Calculated properties

BiTi2 (I4/mmm) was studied in PET-MAD-S 1.6 (machine-learned potential) (remark: without LO-TO splitting), where its highest phonon wavenumber at q = 0 (without LO–TO splitting) equals 251 1/cm.
Within DFT-r2SCAN, Cu3Au-type Pt3Hf (remark: without LO-TO splitting) is found to have a highest phonon wavenumber at q = 0 (without LO–TO splitting) of 165 1/cm.
MoWSe4 (Cm) (under 6 GPa) was studied in rVV10 (remark: without LO-TO splitting), where its highest phonon wavenumber at q = 0 (without LO–TO splitting) equals 329 1/cm.
Within DFT-r2SCAN, W3Te4 (P6_3/m) (remark: without LO-TO splitting) is found to have a highest phonon wavenumber at q = 0 (without LO–TO splitting) of 206 1/cm.
Within PET-OMAD-S (machine-learned potential), InCu4La (Cmmm) (remark: without LO-TO splitting) is found to have a highest phonon wavenumber at q = 0 (without LO–TO splitting) of 226 1/cm.
RuCrNbTa (P4mm) was studied in DFT-r2SCAN (remark: without LO-TO splitting), where its highest phonon wavenumber at q = 0 (without LO–TO splitting) equals 296 1/cm.
V2Pt3Zn (P4/mmm) was studied in PET-OMAD-S (machine-learned potential) (remark: without LO-TO splitting), where its highest phonon wavenumber at q = 0 (without LO–TO splitting) equals 303 1/cm.
MgZnPbSnS4 (P2/m) (+2.4% uniaxial strain along [010]) was studied in BEEF-vdW (remark: without LO-TO splitting), where its highest phonon wavenumber at q = 0 (without LO–TO splitting) equals 253 1/cm.
AuLaSrSTe2 (Cmcm) (+1.6% (001) biaxial strain) was studied in DFT-PBEsol (remark: without LO-TO splitting), where its highest phonon wavenumber at q = 0 (without LO–TO splitting) equals 248 1/cm.
Within DFT-r2SCAN, PbHf4Ge (I422) (remark: without LO-TO splitting) is found to have a highest phonon wavenumber at q = 0 (without LO–TO splitting) of 240 1/cm.
AtCl3 (Cmc2_1) was studied in HSE06+D3 (remark: doubtful: it relaxed to a cell whose proportions differ from the given one's by over 8%; without LO-TO splitting), where its highest phonon wavenumber at q = 0 (without LO–TO splitting) equals 334 1/cm.
Cd6S3Se2Te (P-4m2) was studied in DFT-r2SCAN (remark: without LO-TO splitting), where its highest phonon wavenumber at q = 0 (without LO–TO splitting) equals 271 1/cm.
LaK3Br6 (C2/m) was studied in DFT-PBEsol (remark: without LO-TO splitting), where its highest phonon wavenumber at q = 0 (without LO–TO splitting) equals 166 1/cm.
Within PET-OMAD-S+D3(BJ) (machine-learned potential), Zr3SeS5 (R3) (-0.5% (0001) biaxial strain) (remark: without LO-TO splitting) is found to have a highest phonon wavenumber at q = 0 (without LO–TO splitting) of 340 1/cm.
Within DFT-r2SCAN, Al2B5N6P (R3m) (+1.5% (0001) biaxial strain) (remark: without LO-TO splitting) is found to have a highest phonon wavenumber at q = 0 (without LO–TO splitting) of 1197 1/cm.
Zn2Cd2MgS5 (Imm2) (-0.5% (001) biaxial strain) was studied in DFT-HSE06 (remark: without LO-TO splitting), where its highest phonon wavenumber at q = 0 (without LO–TO splitting) equals 391 1/cm.
PbSn3Si2 (Imm2) (under biaxial strain of +3.6% in the (100) plane, other dimensions fixed) was studied in PET-OMat-S (machine-learned potential) (remark: without LO-TO splitting), where its highest phonon wavenumber at q = 0 (without LO–TO splitting) equals 289 1/cm.
lithium niobite (LiNbO2) (P6_3/mmc) (-2% (10-10) biaxial strain) was studied in DFT-PBEsol (remark: without LO-TO splitting), where its highest phonon wavenumber at q = 0 (without LO–TO splitting) equals 722 1/cm.
Ti5S2Se6Te2 (P3m1) (under biaxial strain of +2% in the (0001) plane, other dimensions fixed) was studied in rVV10 (remark: without LO-TO splitting), where its highest phonon wavenumber at q = 0 (without LO–TO splitting) equals 324 1/cm.
Within r2SCAN+D3(BJ), SrZnAsI (R-3m) (remark: without LO-TO splitting) is found to have a highest phonon wavenumber at q = 0 (without LO–TO splitting) of 209 1/cm.
calcium oxide (CaO) (P4_2/mnm) was studied in DFT-r2SCAN (remark: without LO-TO splitting), where its highest phonon wavenumber at q = 0 (without LO–TO splitting) equals 495 1/cm. In experiments on CaO (Fm-3m), the highest zone-centre phonon is 311 cm⁻¹.
Pt5Mn (Cmmm) (under biaxial strain of +2% in the (010) plane, other dimensions fixed) was studied in DFT-r2SCAN (remark: without LO-TO splitting), where its highest phonon wavenumber at q = 0 (without LO–TO splitting) equals 198 1/cm.
TaLuS4 (C2/c) (uniaxially strained by +1.5% along [001]) was studied in PET-MAD-S 1.6 (machine-learned potential) (remark: without LO-TO splitting), where its highest phonon wavenumber at q = 0 (without LO–TO splitting) equals 437 1/cm.
MoYGe (P4/nmm) (lattice parameters set to YTaGe values) was studied in DFT-HSE06 (remark: doubtful; without LO-TO splitting), where its highest phonon wavenumber at q = 0 (without LO–TO splitting) equals 246 1/cm.
Within PET-OMat-S (machine-learned potential), FeSi2 (Fm-3m) (+3.6% biaxial strain in the (001) plane) (remark: without LO-TO splitting) is found to have a highest phonon wavenumber at q = 0 (without LO–TO splitting) of 326 1/cm.
Mo2WTaAs4 (Pmm2) was studied in DFT-PBEsol (remark: without LO-TO splitting), where its highest phonon wavenumber at q = 0 (without LO–TO splitting) equals 288 1/cm.
MnEuSbF (Pmmn) (under 3 GPa) was studied in PET-OMat-S (machine-learned potential) (remark: without LO-TO splitting), where its highest phonon wavenumber at q = 0 (without LO–TO splitting) equals 282 1/cm.
Sn5RhCa (P4/mmm) was studied in DFT-PBEsol (remark: without LO-TO splitting), where its highest phonon wavenumber at q = 0 (without LO–TO splitting) equals 181 1/cm.
Within MACE-MPA-0 (machine-learned potential), LaSrAsS (R3m) (remark: without LO-TO splitting) is found to have a highest phonon wavenumber at q = 0 (without LO–TO splitting) of 204 1/cm.
Within MACE-MPA-0 (machine-learned potential), Cu3V (Fm-3m) (remark: without LO-TO splitting) is found to have a highest phonon wavenumber at q = 0 (without LO–TO splitting) of 217 1/cm.
germylene (GeH2) (P4_32_12) was studied in rVV10 (remark: without LO-TO splitting), where its highest phonon wavenumber at q = 0 (without LO–TO splitting) equals 1621 1/cm.
GaZn3AlSe6 (R3m) was studied in rVV10 (remark: without LO-TO splitting), where its highest phonon wavenumber at q = 0 (without LO–TO splitting) equals 324 1/cm.